SrLaNaSSe2 in Cmcm
functional: MS0
remark: doubtful: it includes the strain energy of another functional's geometry
formation energy from the elements: -1.88 eV/atom

PtAu5 intermetallic in Cmmm, -1.2% (100) biaxial strain
functional: LDA
calculated electronic band gap: 0.00 eV

Ta3Nb4 intermetallic in I4/mmm, -1.6% (001) biaxial strain
functional: MS-B86bl
density of states within about 0.2 eV of the Fermi energy: 1.431 states/eV per atom
E(ε) − E(0): 6.231 meV atom⁻¹
⟨σ∥⟩ (tension positive): -3.900 GPa

RuRh2Zn intermetallic in I-4m2
functional: LAK
calculated electronic band gap: 0.00 eV

CsNa2BN2 in I4/mmm
functional: PET-OMAD-S (machine-learned potential)
V/N: 16.5 A^3/atom

MgPb2SnTe2S2 in P2/m
functional: HSE06
remark: doubtful: the gap is so narrow that the bands may be inverted
harmonic mean of the directional hole effective masses: 0.086 mₑ

strontium calcium silver phosphide SrCaAgP in F-43m
functional: PET-OMAD-S (machine-learned potential)
K0: 46 GPa

La2YO3 in P-3m1, -2.4% biaxial strain in the (0001) plane
functional: MACE-MPA-0 (machine-learned potential)
remark: without LO-TO splitting
highest optical phonon frequency at Γ: 356 cm-1

gallium aluminum antimonide Ga3Al2Sb5 in C2
functional: CAM-B3LYP
V/N: 29.0 A^3/atom

SrMgZnAl2 intermetallic in I-4m2, using the SrMgZnGa2 cell parameters
functional: HISS
calculated electronic band gap: 0.00 eV

NbNi3 intermetallic in Pm-3n
functional: PBEsol
lowest zone-center optical phonon frequency (negative if imaginary): 78.04 cm-1

Fe7Co intermetallic in R-3m
functional: PBEsol
lowest zone-center optical phonon frequency (negative if imaginary): 171.2 cm-1

BaMg2S3 in Immm
functional: MS1
calculated electronic band gap: 2.58 eV

lithium zinc tin telluride Li2ZnSnTe4 in I-42m
functional: PET-OMat-S (machine-learned potential)
remark: without LO-TO splitting
highest optical phonon frequency at Γ: 314 cm-1

PdSn2 in Pnnm
functional: HISS+SOC
V/N: 22.1 A^3/atom
measured: PdSn2 (I41/acd): volume 21.37 Å³/atom (diffraction)

FrLuTe2 in P63/mmc
functional: PBEsol
elastic Debye temperature θD: 154.9 K

La2Au3Ga in Pmm2
functional: OFR2
density of states within about 0.2 eV of the Fermi energy: 0.625 states/eV per atom

CdZn5S5Se in P3m1
functional: HSEsol
calculated lowest direct band-gap energy E_dir: 2.327 eV
harmonic mean of the directional hole effective masses: 0.459 mₑ

titanium niobium germanide TiNbGe4 in F222
functional: HSE06
V/N: 15.8 A^3/atom

MgBeGe2P4 in I-4, using the MgBeSn2P4 cell parameters
functional: r²SCAN
⟨dNN⟩: 2.389 Å
mean bond length between the Ge site and its 4 nearest neighbours: 2.426 Å

hafnium zirconium tantalum germanide HfZrTa2Ge2 in I4mm
functional: r²SCAN
lowest zone-center optical phonon frequency (negative if imaginary): 101.0 cm-1

Mg2Cu2Al in Immm
functional: r²SCAN
intrinsic resistivity at 300 K: 6.7 μΩ·cm

gallium aluminum arsenide GaAl2As3 in I-4m2, external pressure of 3 GPa
functional: r²SCAN
volume strain εV: -3.612 %

Cu2SnTe3 in Imm2
functional: SG4
formation energy from the elements: -0.08 eV/atom
measured: Cu2SnTe3 (phase not stated): formation enthalpy -118.7 kJ/mol (298 K, EMF)